First-principles data

compound & space group & system & experiment & method & average volume per atom [Å³/atom] \\
\hline
trigonal Ni5Cu7 intermetallic & P3m1, #156 & (0001) in-plane biaxial strain of -1.2% & - & PET-OMat-S (machine-learned potential) & 11.1 \\
orthorhombic CuSbTe3 & Cmc2_1, #36 & - & - & DFT (LDA) & 30.0 \\
rhombohedral indium gallium magnesium oxide InGaMgO4 & R3m, #160 & (0001) in-plane biaxial strain of -0.8% & - & optB88-vdW & 12.1 \\
hexagonal ytterbium nickel arsenide YbNiAs & P-62m, #189 & at 6 gigapascals & - & DFT-PBEsol & 15.6 \\
orthorhombic HfCuGa2 intermetallic & Cmcm, #63 & - & - & BEEF-vdW & 16.3 \\
NbPt2S4Se2 & C2/m & at 4.5 GPa & - & r2SCAN+D3(BJ) & 18.6 \\
triclinic C3H6N8 & P-1, #2 & - & volume 8.57 Å³/atom (150 K, diffraction) & PET-OMat-S+D3(BJ) (machine-learned potential) & 8.7 \\
monoclinic MgGa2SiAs4 & C2, #5 & - & - & DFT-HSE06 & 23.1 \\